Calculated properties

| crystal | space group | measured | method | volume [Å³/atom] |
|---|---|---|---|---|
| triclinic K$_5$NiGe$_2$O$_8$ | P$\bar{1}$, No. 2 | - | r2SCAN+U | 18.4 |
| maricite-type NaMnPO$_4$ | - | volume 11.46 Å³/atom (diffraction) | DFT (r2SCAN) | 11.8 |
| triclinic (P$_4$S$_4$)(NH$_3$)$_2$ | P1, No. 1 | - | r2SCAN+D4 | 16.6 |
| tetragonal BaMgSn | P4/nmm, No. 129 | - | DFT (PBE) | 33.5 |
| tetragonal KScIr$_4$P$_4$ | P4/mmm, No. 123 | - | DFT (r2SCAN) | 17.5 |
| Ta2BTe2 | R-3m | - | DFT (r2SCAN) | 21.3 |
| Cr2VO7 | P21 | - | r2SCAN+U | 15.0 |
| Ni2PdO4 | P4/mmm | - | r2SCAN+U | 10.2 |
| monoclinic CaPb$_2$OsO$_6$ | P2$_1$/c, No. 14 | - | r2SCAN+rVV10 | 13.7 |
| K2MgCrF6 | P4/mmm | - | PBE+U | 14.4 |
| rhombohedral Li$_4$LaGe$_2$ | R$\bar{3}$m, No. 166 | - | r2SCAN+rVV10 | 19.4 |
| hexagonal FeReN$_2$ | P6$_3$/mmc, No. 194 | - | DFT (r2SCAN) | 9.9 |